DFT results

At the rVV10 level, TiNiCuAl (P63mc) shows a volume of 14 Å³ per atom. At the hybrid DFT (HSE06) level, Sn2Ge3Si3 (Cmm2) shows a B_0 of 71 GPa. According to r2SCAN+SOC, SrYAuSe3 (Cmcm) has an electron band mass of 0.23 m_0. According to DFT (PBEsol), Al3W2Mo (P2/m) has a calculated band gap E_g of 0.0 eV. At the AM05+U level, Sr2Zn2Sb2O (P63/mmc) shows a hole eff. mass (directional harmonic avg.) of 0.136 m_0. At the DFT (r2SCAN) level, Rb2AuCuSe2 (C2/m) (+1% uniaxial strain along [100]) (remark: without LO-TO splitting) shows a highest-frequency Γ mode without LO–TO splitting of 307 cm^-1. According to MACE-MPA-0+D3(BJ) (machine-learned potential), SrScAgS3 (Cmcm) has a shear modulus (VRH average) of 32.54 GPa, a Hill Young's modulus E_H of 83.46 GPa, a Poisson's ratio (Voigt–Reuss–Hill average) of 0.282, a polycrystalline longitudinal sound velocity of 4.866 km/s, a polycrystalline transverse sound velocity of 2.679 km/s and a Debye temperature from elastic constants of 324.6 K. At the rev-vdW-DF2 level, HgNi (Pm-3m) (-2.25% biaxial strain in the (001) plane) shows a volume of 15 Å³ per atom. In the lab, unstrained HgNi (P4/mmm) shows a volume of 13.98 Å³/atom (diffraction). According to DFT (PBEsol), Pb2Ti3O8 (C2/m) has a volume of 14 Å³ per atom. At the DFT (PBEsol) level, ZrTi3Ag4 (P4mm) shows a lowest optical phonon frequency at Γ (imaginary shown as negative) of 52.12 cm^-1, a phonon-induced electrical resistivity parallel to the basal plane at 300 K of 17.73 μΩ·cm, an e-ph resistivity at 300 K (I ∥ c) of 22.86 μΩ·cm and an electronic mean free path ℓ at 300 K of 7.800 nm. At the DFT (r2SCAN) level, Na2SiS3 (Cmc21) (on the lattice of Ag2SiS3) shows a lowest optical phonon frequency at Γ (imaginary shown as negative) of -28.65 cm^-1, an average ε_∞ of 3.696 and a polarization-averaged long-wavelength refractive index of 1.923. According to DFT (PBEsol), CdBe4S2Se3 (Imm2) (+3% uniaxial strain along [010]) has a total energy per atom referenced to zero strain of 5.400 meV atom⁻¹ and a uniaxial normal stress (compression negative) of 3.214 GPa. According to OFR2, Mg2CdZnSeS3 (Pm) has a hole eff. mass (directional harmonic avg.) of 0.541 m_0 and an energy relative to the composition-weighted average of Mg2CdZnSe4 and Mg2CdZnS4 in their Amm2 forms of 6.956 meV atom⁻¹. At the PET-OMat-S (machine-learned potential) level, ZnNiP (P4/nmm) shows a volume of 13 Å³ per atom. At the AM05 level, Mg3AgCu2 (P-3m1) shows a calculated band gap E_g of 0.0 eV. At the MS0 level, PtNi5Sn2 (I4/mmm) (remark: doubtful: it includes the strain energy of another functional's geometry) shows a formation energy of -0.2 eV/atom. At the DFT (PBEsol) level, CaSr3S4 (P4/mmm) shows a single-crystal elastic constant C13 of 19.62 GPa, a single-crystal elastic constant C33 of 126.4 GPa, a single-crystal elastic constant C44 of 27.25 GPa, a Poisson's ratio (Voigt–Reuss–Hill average) of 0.233, a polycrystalline longitudinal sound velocity of 5.430 km/s and a polycrystalline transverse sound velocity of 3.203 km/s. At the DFT (LDA) level, CdZn3Te4 (R3m) shows a volume of 29 Å³ per atom. At the DFT (PBEsol) level, SrCaO2 (P4/mmm) (1 + 1 superlattice) shows a formation energy of -2.9 eV/atom. According to DFT (PBEsol), SrRu2GeAs (I4mm) (remark: without LO-TO splitting) has a highest-frequency Γ mode without LO–TO splitting of 281 cm^-1. According to PET-OMAD-S+D3(BJ) (machine-learned potential), K2CdGeS4 (C2) has a volume of 25 Å³ per atom. At the DFT (r2SCAN) level, tetragonal rutile stannic oxide (-3% uniaxial strain along [110]) shows a mean lateral strain ε_lat of 0.464 %. At the hybrid DFT (HSE06) level, In3GaSbAs3 (Amm2) shows a B_0 of 56 GPa. According to r2SCANh, LaGaO3 (lanthanum gallium oxide) (P63/mmc) has a calculated minimum direct band gap of 4.101 eV. Experiment gives LaGaO3 (orthorhombic perovskite, Pnma) a band gap of 4.4 eV.